{"formula": "TaSi5C6", "sg": "P3m1, trigonal", "case": "substitutional phosphorus on the carbon site (site 1 of 6), dopant: P, 16.7%", "xc": "r2SCAN", "lattice parameter a [Å]": 3.173, "unit cell dimension c [Å]": 17.25, "average distance from the impurity site to the 4 nearest atoms [Å]": 2.408, "relative change in mean atomic volume [%]": 14.17}
{"formula": "CoNiSi4 (cobalt nickel silicide)", "sg": "R-3m, rhombohedral", "case": "substitutional manganese on the cobalt site, 1/4 substitution", "xc": "PBEsol", "lattice parameter a [Å]": 3.780, "unit cell dimension c [Å]": 18.53, "average distance from the impurity site to the 8 nearest atoms [Å]": 2.298, "relative change in mean atomic volume [%]": 0.676}
{"formula": "MoNbS2Se2", "sg": "P-6m2, hexagonal", "case": "substitutional phosphorus on the selenium site, 1/8 substitution", "xc": "PBE+D3(BJ)", "lattice parameter a [Å]": 3.267, "unit cell dimension c [Å]": 12.34, "average distance from the impurity site to the 3 nearest atoms [Å]": 2.425, "relative change in mean atomic volume [%]": -0.634}
{"formula": "Tl3NbSe4 (thallium niobium selenide)", "sg": "I-43m, cubic", "xc": "PBE", "lattice parameter a [Å]": 8.041, "density [g/cm3]": 6.528, "mean nearest-neighbor separation [Å]": 2.743, "mean bond length at the Nb site for 4-fold coordination [Å]": 2.419}
{"formula": "Zn5SSe4", "sg": "Cm, monoclinic", "xc": "PBE", "lattice parameter a [Å]": 6.955, "lattice parameter b [Å]": 4.016, "unit cell dimension c [Å]": 16.56}
{"formula": "Cd6Se5Te", "sg": "P1, triclinic", "xc": "r2SCAN", "lattice parameter a [Å]": 4.394, "lattice parameter b [Å]": 7.168, "unit cell dimension c [Å]": 11.61}
{"formula": "B2NP", "sg": "P3m1, trigonal", "xc": "PBEsol", "lattice parameter a [Å]": 2.876, "unit cell dimension c [Å]": 4.854}
{"formula": "TaWS2Se2", "sg": "P3m1, trigonal", "case": "substitutional chlorine on the sulfur site (next to 3 W), 1/8 substitution", "xc": "r2SCAN+D3(BJ)", "lattice parameter a [Å]": 3.313, "unit cell dimension c [Å]": 12.46, "average distance from the impurity site to the 3 nearest atoms [Å]": 2.508, "relative change in mean atomic volume [%]": -1.267}
{"formula": "gallium(III) antimonide", "xc": "PBEsol", "lattice parameter a [Å]": 6.115, "experiment": "a = 6.095 Å (zincblende)"}
{"formula": "MoSTe", "sg": "P3m1, trigonal", "case": "substitutional iodine on the tellurium site (site 4 of 4), dopant: I, 25%", "xc": "PBE+D3(BJ)", "lattice parameter a [Å]": 3.313, "unit cell dimension c [Å]": 26.12, "average distance from the impurity site to the 3 nearest atoms [Å]": 2.812, "relative change in mean atomic volume [%]": 1.144}
{"formula": "La5LuO9 (lanthanum lutetium oxide)", "sg": "Cm, monoclinic", "case": "substitutional nitrogen on the oxygen site (site 2 of 9), dopant: N, 11.1%", "xc": "PBEsol", "lattice parameter a [Å]": 13.63, "lattice parameter b [Å]": 3.839, "unit cell dimension c [Å]": 9.064, "average distance from the impurity site to the 4 nearest atoms [Å]": 2.456, "relative change in mean atomic volume [%]": 0.523}
{"formula": "chromic anhydride", "sg": "Ama2, orthorhombic", "case": "substitutional nitrogen on the oxygen site (site 2 of 3), 1/24 substitution", "xc": "PBE+D3(BJ)", "lattice parameter a [Å]": 5.767, "lattice parameter b [Å]": 8.458, "unit cell dimension c [Å]": 4.743, "mean dopant–nearest-neighbour distance [Å]": 1.618, "relative change in mean atomic volume [%]": -0.543}
{"formula": "AlBNP", "sg": "P-6m2", "xc": "PBE+D3(BJ)", "lattice parameter a [Å]": 3.158, "unit cell dimension c [Å]": 6.523}
{"formula": "beta-caesium chloride", "case": "substitutional barium on the cesium site, 1/16 substitution", "xc": "r2SCAN", "lattice parameter a [Å]": 6.968, "average distance from the impurity site to the 6 nearest atoms [Å]": 3.139, "relative change in mean atomic volume [%]": -1.742}
{"formula": "tellurium", "case": "(0001) thin film, with a thickness of about 14 Å", "xc": "PBE", "lattice parameter a [Å]": 4.495, "lattice parameter b [Å]": 7.786}
{"formula": "BeSiP2", "sg": "R3m, rhombohedral", "xc": "PBEsol", "lattice parameter a [Å]": 3.611, "unit cell dimension c [Å]": 17.57}
{"formula": "PdAu2Ag2Sb", "sg": "P-4m2", "case": "Cd substituting for Ag (next to 4 Au and 4 Pd), 25% Cd", "xc": "LDA", "lattice parameter a [Å]": 4.089, "unit cell dimension c [Å]": 7.230, "average distance from the impurity site to the 8 nearest atoms [Å]": 2.809, "relative change in mean atomic volume [%]": 1.065}
{"formula": "monoclinic niobium(IV) telluride", "sg": "C2/m, monoclinic", "xc": "PBEsol", "lattice parameter a [Å]": 14.53, "lattice parameter b [Å]": 3.602, "unit cell dimension c [Å]": 9.287, "experiment": "a = 19.39, b = 3.642, c = 9.375 Å (distorted 1T (1T') monoclinic, 300 K, X-ray diffraction, on the paper's own axes)"}
{"formula": "Al16As4PN11", "sg": "I-42m, tetragonal", "xc": "PBE", "lattice parameter a [Å]": 9.568, "unit cell dimension c [Å]": 9.631}
{"formula": "Ag", "sg": "Fm-3m", "xc": "PBEsol", "lattice parameter a [Å]": 4.054, "density [g/cm3]": 10.75, "mean nearest-neighbor separation [Å]": 2.867, "min. internuclear distance [Å]": 2.867, "experiment": "a = 4.08 Å (cubic, 300 K), density 10.5 g/cm³ (bulk)"}
{"formula": "Ta2CuS4 (tantalum copper sulfide)", "sg": "P3m1, trigonal", "case": "substitutional selenium on the sulfur site (site 3 of 4), 1/16 substitution", "xc": "PBE+D3(BJ)", "lattice parameter a [Å]": 3.335, "unit cell dimension c [Å]": 12.59, "average distance from the impurity site to the 3 nearest atoms [Å]": 2.585, "relative change in mean atomic volume [%]": 0.886}
{"formula": "HfTaNb4N6 (hafnium tantalum niobium nitride)", "sg": "Pm, monoclinic", "case": "substitutional carbon on the nitrogen site (next to 1 Hf, 3 Nb and 2 Ta), 1/12 substitution", "xc": "r2SCAN", "lattice parameter a [Å]": 3.006, "lattice parameter b [Å]": 5.544, "unit cell dimension c [Å]": 7.948, "average distance from the impurity site to the 6 nearest atoms [Å]": 2.215, "relative change in mean atomic volume [%]": 0.389}
{"formula": "WMoS4 (tungsten molybdenum sulfide)", "sg": "P-6m2, hexagonal", "case": "+3% biaxial strain in the (0001) plane", "xc": "PBE+D3(BJ)", "lattice parameter a [Å]": 3.245, "unit cell dimension c [Å]": 11.99}
{"formula": "LaCu2Si2 (lanthanum copper silicide)", "sg": "I4/mmm, tetragonal", "xc": "PBE", "lattice parameter a [Å]": 4.162, "unit cell dimension c [Å]": 9.946, "density [g/cm3]": 6.210, "mean nearest-neighbor separation [Å]": 2.587, "min. internuclear distance [Å]": 2.437, "experiment": "a = 4.152, c = 9.932 Å (ThCr2Si2 type, powder, 300 K, X-ray diffraction)"}